Calculated properties

low cristobalite (SiO₂) by PW91 => computed direct band gap 6.963 eV [observed: SiO2 (P42/mnm): optical gap 8.75 eV (single crystal, 290 K, optical absorption threshold)]
ordered Si₀.₅Sn₀.₅ in No. 166, (0001) face, 6.9 Å thick hydrogen-passivated film by HSE06@PBE => computed direct band gap 1.361 eV
Ge2N2O in Imm2 by HSE => computed direct band gap 4.237 eV
ordered ZnS₀.₈Se₀.₂ in No. 44, (100) face, 5.7 Å thick film by PBE0@PBE => computed direct band gap 4.205 eV